Compound	Symmetry	Functional	Volume per atom [Å³ per atom]	experiment
Ga₆NiCa	P4/mmm	r2SCAN	17.6	-
Pt₅La	P6/mmm	r2SCAN	18.7	volume 18.42 Å³/atom (diffraction)
Lu₃SbO₇	Cmcm	r2SCANh	12.6	-
L21 InAu₂Sc	-	r2SCAN	19.1	volume 18.73 Å³/atom (diffraction)
Zr₉O₂N₄	P3̄c1	r2SCAN	14.4	-
Mo₂FeAgO₈	P2/c	r2SCAN+rVV10	11.7	-
In₂ZnCu₂S₅	C222₁	r2SCAN+rVV10	20.6	-
PtZn₁₅O₁₂S₄	Cm	r2SCAN	13.6	-
InTiZrN	P6₃mc	HSE06	15.7	-
Fe5GaGe2	I4/mmm	r2SCAN	12.9	-
Bi₂Ba₂O₅	P2₁/c	r2SCAN	18.9	-
Co₅Sr₆O₁₅	R32	r2SCAN	12.3	volume 12.74 Å³/atom (diffraction)